- tetragonal GaSn<sub>2</sub>Bi [I-42d, tetragonal]: r2SCAN+rVV10 volume 33.3 Å³ per atom
- orthorhombic Y<sub>3</sub>CN [Imm2, orthorhombic]: DFT-r2SCAN volume 19.2 Å³ per atom
- KTe2 [Immm]: r2SCAN+rVV10 volume 37.3 Å³ per atom
- tetragonal ZrRuOsSi [P4/nmm, tetragonal]: DFT-r2SCAN volume 14.9 Å³ per atom
- Na3SnCl7 [Cm]: r2SCAN+rVV10 volume 28.5 Å³ per atom
- orthorhombic CdAs<sub>2</sub> (cadmium diarsenide) [C222<sub>1</sub>, orthorhombic]: DFT-r2SCAN volume 28.1 Å³ per atom
- Hg2SiTe4 [I-4]: r2SCAN+rVV10 volume 32.0 Å³ per atom
- NiV3O8 [P1]: r2SCAN+U volume 11.4 Å³ per atom
- monoclinic TaOI<sub>2</sub>Br [C2/m, monoclinic]: HSE06+D3 volume 28.1 Å³ per atom
- Hg4BeTe5 [I-4]: r2SCAN+rVV10 volume 31.8 Å³ per atom
- orthorhombic BeCo<sub>2</sub>O<sub>4</sub> [Imma, orthorhombic]: DFT-r2SCAN volume 8.1 Å³ per atom
- monoclinic Ba<sub>6</sub>Y<sub>2</sub>Al<sub>4</sub>O<sub>15</sub> [P2/c, monoclinic]: DFT-r2SCAN volume 15.7 Å³ per atom
- triclinic SbSeS<sub>5</sub> [P1, triclinic]: r2SCAN+rVV10 volume 28.3 Å³ per atom
- CoNiSi4 [P4/mmm]: DFT-PBEsol volume 12.6 Å³ per atom
- Tl4(TeO3)3 [P31]: DFT-r2SCAN volume 20.0 Å³ per atom
- cubic strontium hafnate: PBE0 volume 14.0 Å³ per atom
- orthorhombic SrCN<sub>2</sub> (strontium cyanamide) [Pnnm, orthorhombic]: DFT-r2SCAN volume 16.8 Å³ per atom; vs observed: SrCN2 (R-3m): volume = 17.12 Å³/atom (293 K, diffraction)
- InSbSe [Pm]: r2SCAN+rVV10 volume 33.4 Å³ per atom
- monoclinic V<sub>2</sub>BrClF<sub>4</sub> [P2/m, monoclinic]: r2SCAN+U+rVV10 volume 19.5 Å³ per atom
- orthorhombic IrGe [Pnma, orthorhombic]: revTPSS volume 15.3 Å³ per atom; vs observed: volume = 15.37 Å³/atom (diffraction)
- hexagonal TiWN<sub>2</sub> [P-6m2, hexagonal]: DFT-r2SCAN volume 9.9 Å³ per atom
- LaGdCuTiO6 [P21]: DFT-HSE06 volume 12.1 Å³ per atom
- monoclinic Nb<sub>3</sub>V<sub>3</sub>O<sub>8</sub> [P2/m, monoclinic]: r2SCAN+U volume 11.2 Å³ per atom
- LaNiO2 [P4/mmm]: DFT-r2SCAN volume 13.1 Å³ per atom
- tetragonal Cs<sub>2</sub>SnBr<sub>2</sub>F<sub>4</sub> [I4/mmm, tetragonal]: DFT-r2SCAN volume 25.9 Å³ per atom
- rock-salt tantalum carbide [Fm-3m, cubic]: r2SCAN+rVV10 volume 11.1 Å³ per atom; vs observed: volume = 11.04 Å³/atom (diffraction)
- ZnWN2 [P63/mmc]: DFT-HSE06 volume 11.4 Å³ per atom
- tetragonal NaAlO<sub>2</sub> (sodium aluminate) [I-42d, tetragonal]: DFT-r2SCAN volume 12.1 Å³ per atom
- hexagonal SrCu<sub>2</sub>Al [P6<sub>3</sub>/mmc, hexagonal]: DFT-r2SCAN volume 21.1 Å³ per atom
- AgCuHgSiTe4 [I-4]: DFT-r2SCAN volume 29.7 Å³ per atom
- MgSi3C2N2 [Pmn21]: DFT-r2SCAN volume 10.4 Å³ per atom
- Th6Ni5Bi8 [I-4]: DFT-r2SCAN volume 24.6 Å³ per atom